Calculated properties

GGA-PBE predicts that ordered Li$_{0.5}$Na$_{0.5}$TaO$_3$ in #123 has an elastic constant C33 of 446.0 GPa, an elastic constant C44 of 70.74 GPa, a Poisson's ratio (Hill average) of 0.270, a longitudinal speed of sound in a polycrystal of 7.231 km/s, a transverse speed of sound in a polycrystal of 4.057 km/s and an elastic Debye temperature of 578.9 K.

GGA-PBE gives ordered Cd$_{0.5}$Hg$_{0.5}$S in #156 an elastic constant C33 of 83.80 GPa and an elastic constant C44 of 13.87 GPa.

GGA-PBE predicts that ordered GaP$_{0.5}$As$_{0.25}$Sb$_{0.25}$ in #111 has an elastic constant C33 of 101.6 GPa, an elastic constant C44 of 49.66 GPa, a Poisson's ratio (Hill average) of 0.232, a Vickers hardness (empirical estimate) of 6.153 GPa, a longitudinal speed of sound in a polycrystal of 4.980 km/s and a transverse speed of sound in a polycrystal of 2.941 km/s.

GGA-PBEsol gives anti-K2NiF4-type Ba$_4$Bi$_2$O an elastic constant C33 of 60.12 GPa and an elastic constant C44 of 15.69 GPa.

rev-vdW-DF2 predicts that CaHfAs2 in R-3m has an elastic constant C33 of 125.4 GPa, an elastic constant C44 of 63.48 GPa, a Poisson's ratio (Hill average) of 0.224, a longitudinal speed of sound in a polycrystal of 4.611 km/s, a transverse speed of sound in a polycrystal of 2.750 km/s and an elastic Debye temperature of 319.6 K.

GGA-PBE gives Sc$_2$PCl$_3$ in #123 an elastic constant C33 of 185.0 GPa, an elastic constant C44 of 18.18 GPa, a Poisson's ratio (Hill average) of 0.257, a longitudinal speed of sound in a polycrystal of 6.295 km/s, a transverse speed of sound in a polycrystal of 3.602 km/s and an elastic Debye temperature of 419.4 K.

GGA-PBE gives ScAlN2 in P4/mmm (on the lattice of ScGaN2) an elastic constant C33 of 260.4 GPa and an elastic constant C44 of 182.2 GPa.

GGA-PBEsol gives Ca$_3$MnO$_4$ in #123 (remark: not the ground state) an elastic constant C33 of 235.6 GPa, an elastic constant C44 of 76.06 GPa, a largest spin moment on one atom of 4.115 μB, a Poisson's ratio (Hill average) of 0.241, a longitudinal speed of sound in a polycrystal of 7.612 km/s and a transverse speed of sound in a polycrystal of 4.447 km/s.

GGA-PBEsol predicts that Mg$_3$Se$_2$Te in #164 has an elastic constant C33 of 109.6 GPa and an elastic constant C44 of 40.79 GPa.

rev-vdW-DF2 predicts that ReSSe in #164 has an elastic constant C33 of 53.27 GPa, an elastic constant C44 of 12.57 GPa and a Poisson's ratio (Hill average) of 0.279.

Experimentally, GaS (P63/mmc) has a C33 of 36 GPa (295 K, ultrasound) and a C44 of 13.3 GPa (β, neutron scattering). PBE+D3(BJ) gives beta-GaS in #194 an elastic constant C33 of 39.74 GPa, an elastic constant C44 of 9.97 GPa and a Poisson's ratio (Hill average) of 0.247.

Measurements on BP (F-43m) find a Poisson's ratio of 0.15 (polycrystal, derived from nanoindentation modulus and X-ray bulk modulus) and a Vickers hardness of 33 GPa (indentation). GGA-PBEsol predicts that BP in #166 has an elastic constant C33 of 392.2 GPa, an elastic constant C44 of 136.9 GPa, a Poisson's ratio (Hill average) of 0.140, a Vickers hardness (empirical estimate) of 23.32 GPa, a longitudinal speed of sound in a polycrystal of 11.21 km/s and a transverse speed of sound in a polycrystal of 7.256 km/s.